{"formula": "Zn2SnO4", "sg": "Pbam", "case": "+1% biaxial strain in the (001) plane", "xc": "DFT (PBE)", "electron effective mass m* [mₑ]": 0.15, "experiment": "unstrained Zn2SnO4 (Fd-3m): electron mass = 0.23 m_e"}
{"formula": "NiPtFe", "sg": "P3m1", "case": "biaxially strained by +3% in the (0001) plane", "xc": "SevenNet-l3i5 (machine-learned potential)", "E_strain [meV/atom]": 15.52, "avg. in-plane stress (+ = tension) [GPa]": 4.883}
{"formula": "GaIn2As2Sb", "sg": "P-3m1", "case": "biaxially strained by -0.8% in the (0001) plane", "xc": "MACE-MPA-0 (machine-learned potential)", "wavenumber of the lowest-lying optical phonon at the Brillouin zone centre (negative if imaginary) [1/cm]": 51.59}
{"formula": "Ge6TeSe5", "sg": "Cm", "xc": "DFT (PBEsol)", "a [Å]": 7.028, "lattice parameter b [Å]": 11.88, "cell parameter along the c axis [Å]": 6.856, "crystallographic density D_x [g/cc]": 5.882, "average nearest-neighbour interatomic distance [Å]": 2.672, "conventional unit cell angle β [deg]": 109.0}
{"formula": "indium monoselenide", "case": "atomically thin sheet, biaxial strain ε_∥ = +1.5%", "xc": "DFT (PBE)", "average nearest-neighbour interatomic distance [Å]": 2.699, "thickness between the outermost atoms [Å]": 5.312, "d_min(In–first shell) [Å]": 2.699, "longest In–X distance (X = first-shell neighbor) [Å]": 2.833}
{"formula": "Ga2CoFe", "sg": "P4/mmm", "case": "uniaxial strain ∥ [110]: -2.4%", "xc": "DFT (PBEsol)", "magnetic moment per atom [μB/atom]": 0.10}
{"formula": "HfSiC2", "sg": "P3m1", "case": "biaxially strained by -0.5% in the (11-20) plane", "xc": "DFT (PBE)", "electron effective mass m* [mₑ]": 0.58}
{"formula": "Hf2LaNaO6", "sg": "Imm2", "xc": "DFT (PBEsol)", "average volume per atom [A^3/atom]": 13.0}
{"formula": "NbZr2HfO8", "sg": "P-4m2", "case": "8 GPa", "xc": "DFT (PBEsol)", "ΔV/V_0 [%]": -3.574}
{"formula": "SnSi3", "sg": "P3m1", "xc": "r2SCAN meta-GGA", "average volume per atom [A^3/atom]": 23.5}
{"formula": "WSTe", "sg": "R3m", "case": "2 GPa", "xc": "vdW-DF-cx", "computed band gap E_g [eV]": 0.43}
{"formula": "InGa2N3", "sg": "Cm", "case": "-1% biaxial strain in the (100) plane", "xc": "DFT (PBE)", "a [Å]": 5.795, "lattice parameter b [Å]": 9.915, "cell parameter along the c axis [Å]": 5.724, "crystallographic density D_x [g/cc]": 6.332, "average nearest-neighbour interatomic distance [Å]": 1.987, "d_min(Ga–first shell) [Å]": 1.930}
{"formula": "AlScYN3", "sg": "I4mm", "xc": "DFT (PBE)", "remark": "doubtful", "average high-frequency dielectric constant": 10.54}
{"formula": "B1 sodium bromide", "case": "biaxially strained by +4.5% in the (001) plane", "xc": "PET-OMat-S (machine-learned potential)", "average volume per atom [A^3/atom]": 29.4, "experiment": "unstrained NaBr (Fm-3m): volume = 26.64 Å³/atom (diffraction)"}
{"formula": "ordered AlP0.25Sb0.5As0.25", "sg": "Pm", "xc": "MACE-MPA-0 (machine-learned potential)", "wavenumber of the lowest-lying optical phonon at the Brillouin zone centre (negative if imaginary) [1/cm]": 64.30}
{"formula": "NbOTe", "sg": "Pmn21", "xc": "rSCAN", "electronic density of states near the Fermi level (within about 0.2 eV) [states/eV per atom]": 0.615}
{"formula": "ZrHf2SSe5", "sg": "P3m1", "case": "biaxially strained by -0.8% in the (0001) plane", "xc": "PBE+D3(BJ)", "average volume per atom [A^3/atom]": 23.6}
{"formula": "α-SnBaP2O8", "case": "+2.4% [001] uniaxial strain, lateral dimensions fixed", "xc": "DFT (PBEsol)", "remark": "doubtful", "harmonic mean of the directional hole effective masses [mₑ]": 2.293}
{"formula": "PbZnO2", "sg": "P4mm", "case": "uniaxial strain ∥ [100]: -1%", "xc": "rev-vdW-DF2", "cell parameter along the c axis [Å]": 4.076, "crystallographic density D_x [g/cc]": 7.723, "average nearest-neighbour interatomic distance [Å]": 2.115, "d_min(O–first shell) [Å]": 2.019, "longest O–X distance (X = first-shell neighbor) [Å]": 2.048, "mean ε_trans [%]": 0.526}
{"formula": "AgLi", "sg": "P4/mmm", "xc": "DFT-LDA", "B_0 [GPa]": 59}
{"formula": "diphosphorus triselenide", "case": "atomically thin sheet, ε_yy = +2%, other strain components zero, y in-plane and ⊥ shortest lattice vector", "xc": "r2SCAN meta-GGA", "E_vac − E_CBM [eV]": 3.56}
{"formula": "PtHfSi", "sg": "F-43m", "xc": "rVV10", "wavenumber of the lowest-lying optical phonon at the Brillouin zone centre (negative if imaginary) [1/cm]": 174.8}
{"formula": "Dy5Ni2In4", "sg": "Pbam", "xc": "DFT (PBE)", "a [Å]": 7.990, "lattice parameter b [Å]": 17.88, "cell parameter along the c axis [Å]": 3.609, "experiment": "a = 7.877, b = 17.842 Å (X-ray diffraction, on the paper's own axes)"}
{"formula": "lanthanum zinc titanate", "sg": "R-3", "xc": "DFT-LDA", "computed band gap E_g [eV]": 3.02, "experiment": "La2ZnTiO6 (P21/c): band gap = 3.9 eV (powder, diffuse reflectance)"}